[r²SCAN] Ti3In in Pm-3n: bulk modulus = 115 GPa
[LDA] rhombohedral ReB2 (rhenium boride) in No. 166: density of states within about 0.2 eV of the Fermi level = 0.283 states/eV per atom
[HSE] orthorhombic W-Ru-Co-Pd compound WRuCoPd in No. 47: energy of formation = 0.00 eV/atom
[LDA] ZnCd2HgS4 in P-42m: energy of formation = -0.65 eV/atom
[GGA-PBEsol] monoclinic BaSr2CaTe4 (barium strontium calcium telluride) in No. 10, +1% biaxial strain in the (100) plane, other dimensions held: energy relative to the unstrained cell = 1.797 meV/atom, mean in-plane stress, positive in tension = 0.776 GPa
[HSE] wolframite-type WZnO4, +2% uniaxial strain along [010]: theoretical band gap = 4.50 eV
[GGA-PBEsol] orthorhombic Hf2AlSi2 (hafnium aluminum silicide) in No. 71, -0.8% biaxial strain in the (010) plane: lowest optical phonon at the zone centre (negative if imaginary) = 91.57 cm⁻¹
[PET-MAD-S 1.6 (machine-learned potential)] Sn2PbSi5 in P-42m, -1.5% uniaxial strain along [001] (remark: without LO-TO splitting): top optical phonon = 425 cm-1
[WC] cubic Hf-Sc-Zn compound HfScZn2 in No. 225: volume = 17.6 Å³/atom
[r²SCAN] monoclinic Pd-Pt-Sn compound Pd2PtSn4 in No. 12: density of states within about 0.4 eV of the Fermi level = 0.337 states/eV per atom, highest zone-centre vibration of the computed cell = 193.5 cm⁻¹, energy of mixing from Pd3Sn4 and Pt3Sn4 in the C2/m structure = -25.14 meV/atom
[r²SCAN] hexagonal Ga2TeSe in No. 187, +1.2% uniaxial strain along [11-20]: theoretical band gap = 0.56 eV; vs observed: GaTe0.5Se0.5 (alloy, monoclinic, C2/m): band gap = 1.8 eV (nanostructure, photoluminescence)
[mBEEF] triclinic In3Au2CuNi3Pd3 in No. 2 (remark: doubtful: the average over energy may be far from the value at the Fermi level itself, and can even change the other way): density of states within about 0.4 eV of the Fermi level = 0.418 states/eV per atom
[GGA-PBEsol] tetragonal Y-Hf-Ru-Ir compound YHfRuIr in No. 139: bulk modulus = 168 GPa
[AM05] tetragonal Mn-Co-Pd compound MnCo5Pd2 in No. 139: density of states within about 0.2 eV of the Fermi level = 1.121 states/eV per atom, spin polarisation near the Fermi level = -63.56 %, largest spin moment on one atom = 3.246 μB
[GGA-PBEsol] hexagonal LaAlGe (lanthanum aluminum germanide) in No. 187: density of states within about 0.2 eV of the Fermi level = 0.197 states/eV per atom
[GGA-PBEsol] trigonal Mg3Hg2ZnS6 (magnesium mercury zinc sulfide) in No. 156: elastic constant C13 = 45.03 GPa, elastic constant C33 = 95.30 GPa, elastic constant C44 = 15.74 GPa, Poisson's ratio (Hill average) = 0.366, longitudinal speed of sound in a polycrystal = 4.365 km/s, transverse speed of sound in a polycrystal = 2.006 km/s
[rVV10] monoclinic SbNTe in No. 14: energy of formation = 0.05 eV/atom
[r²SCAN] rhombohedral CdGa4Bi4Te (cadmium gallium bismuth telluride) in No. 160, +3% biaxial strain in the (11-20) plane: lowest optical phonon at the zone centre (negative if imaginary) = 22.79 cm⁻¹
[MACE-MPA-0 (machine-learned potential)] tetragonal Hf-Zr-Ga compound HfZrGa in No. 129: lowest optical phonon at the zone centre (negative if imaginary) = 51.52 cm⁻¹
[rev-vdW-DF2] B2 FeSi, +2% biaxial strain in the (111) plane, other dimensions held (remark: doubtful): mean Fermi velocity = 1.745 10⁵ m/s
[SevenNet-l3i5 (machine-learned potential)] trigonal Ga2InN2As in No. 156: shear modulus (Hill average) = 32.90 GPa, Young's modulus (Hill average) = 88.08 GPa, elastic constant C11 = 132.5 GPa, elastic constant C12 = 63.09 GPa, elastic constant C13 = 64.02 GPa, elastic constant C33 = 179.7 GPa
[HISS] tetragonal V-Ni-Ga compound VNi2Ga in No. 123: density of states within about 0.2 eV of the Fermi level = 0.620 states/eV per atom, mean Fermi velocity = 3.975 10⁵ m/s
[HSE] tetragonal Au-Ag compound Au4Ag3 in No. 139: theoretical band gap = 0.00 eV
[PET-OMAD-S (machine-learned potential)] monoclinic Y-Zn-Cd-In compound Y3Zn2CdIn6 in No. 12, +2% uniaxial strain along [010], other dimensions held (remark: without LO-TO splitting): top optical phonon = 183 cm-1
[GGA-PBEsol] orthorhombic Pd2Co2SrBa3N2 in No. 69: bulk modulus = 71 GPa
[r²SCANh] hexagonal LiCl (lithium chloride) in No. 186: theoretical smallest direct gap = 7.398 eV; vs observed: LiCl (Fm-3m): band gap = 9.4 eV
[HSE] Cd2SSe in I41/amd: theoretical smallest direct gap = 1.507 eV
[SevenNet-0 (machine-learned potential)] tetragonal Fe-Co-Mn compound Fe2Co3Mn in No. 99 (remark: without LO-TO splitting): top optical phonon = 330 cm-1
[r²SCAN] TiPtSi in P-62m: energy relative to the F-43m structure = 33.62 meV/atom
[BLYP] cubic NiGaP (nickel gallium phosphide) in No. 216: energy of formation = -0.17 eV/atom
[GGA-PBEsol] PdNi4Zn5 in P4/mmm: energy of formation = -0.32 eV/atom
[GGA-PBEsol] tetragonal K2MgSnTe4 (potassium magnesium tin telluride) in No. 121: energy of formation = -0.73 eV/atom